Calculated properties

Formula & Space group & Case & Method & Result & measured \\
\hline
TiHfCN & R3m, rhombohedral & +1.5% shear strain between [1-100] and [0001] & DFT (PBEsol) & electronic DOS in a window of about ±0.2 eV centered on the Fermi energy 0.295 states/eV per atom; Fermi-surface average of vF 6.701 10⁵ m/s; E(ε) − E(0) 1.591 meV atom⁻¹; shear stress σs 3.141 GPa & - \\
Li2PdH4 & I4/mmm, tetragonal & - & DFT (PBE) & me* 0.35 m_e & - \\
TiWO5 & Pmn21, orthorhombic & +1.5% shear strain between [010] and [100] & r2SCAN meta-GGA & computed direct band gap 1.831 eV & - \\
InB5N6 & P-62m & - & DFT-LDA & volume 10 Å³/atom & - \\
cubic CsPbF3 & Pm-3m & -1% biaxial strain in the (001) plane & DFT (PBE) & softest optical mode frequency at q = 0 (negative if unstable) -66.65 cm^-1 & - \\
GdNb6PbSn4 & R-3m, rhombohedral & - & PBE+U & volume 21 Å³/atom & - \\
ordered Mg0.5Cd0.5Sn0.5Ge0.5O3 & R3, rhombohedral & - & vdW-DF-cx & me* 0.21 m_e & - \\
fluorite-type tin(IV) oxide & Fm-3m, cubic & - & DFT (PBE) & volume 12 Å³/atom & SnO2 (P42/mnm): volume = 11.92 Å³/atom (diffraction) \\